First-principles data

Li7NbO6 (No. 146); HSE06; volume: 9.1 Å3/atom
Os3Ge (P4/mmm); r2SCAN; volume: 13.9 Å3/atom
CoSi31B16P16 (No. 5); r2SCAN; volume: 15.2 Å3/atom
Nd4N2S3 (No. 12); r2SCAN; volume: 23.9 Å3/atom
Hg2Al(BC4N4)3(CN)4 (No. 156); HSE06+D3; volume: 17.5 Å3/atom
Mg3Au2In (No. 26); r2SCAN; volume: 19.6 Å3/atom
ZrTi2Bi (No. 63); r2SCAN; volume: 20.9 Å3/atom
Ta2GaN (No. 194); r2SCAN; volume: 13.6 Å3/atom
Cu (Fm-3m); PBEsol; volume: 11.3 Å3/atom; vs lab value: volume = 11.81 Å³/atom (diffraction)
MgZn4S5 (No. 156); r2SCAN; volume: 20.2 Å3/atom
Sc4CuGa3 (No. 38); r2SCAN; volume: 19.0 Å3/atom
Na2GeOS2 (No. 36); r2SCAN; volume: 20.8 Å3/atom